[r²SCAN] SnSb4As3 in R3m: cell volume per atom = 27.8 A^3/atom
[r2SCAN+rVV10] HgS in I41/acd: cell volume per atom = 23.3 A^3/atom; vs lab value: HgS (F-43m): volume 25.05 Å³/atom (diffraction)
[r2SCAN+rVV10] Mo2Se3S in P-6m2: cell volume per atom = 20.0 A^3/atom
[r2SCAN+rVV10] ScRhO3 in R3c: cell volume per atom = 11.0 A^3/atom
[r²SCAN] Na3BiSe3 in P213: cell volume per atom = 25.8 A^3/atom
[vdW-DF3-opt2] Na4Bi2O in P2/m: cell volume per atom = 22.9 A^3/atom
[r²SCAN] Mg2CoH6 in Fm-3m: cell volume per atom = 7.1 A^3/atom
[r²SCAN] ScAl3Se6 in P-31c: cell volume per atom = 33.1 A^3/atom
[r²SCAN] Sc5TiB8O2 in P2/m: cell volume per atom = 10.0 A^3/atom
[r²SCAN] Li3Sn3Ge2 in P63/mcm: cell volume per atom = 20.0 A^3/atom
[r2SCAN+U] Mn17Fe13O40 in P-1: cell volume per atom = 11.1 A^3/atom
[r²SCAN] CuTi6NbN8 in Fm-3m: cell volume per atom = 9.7 A^3/atom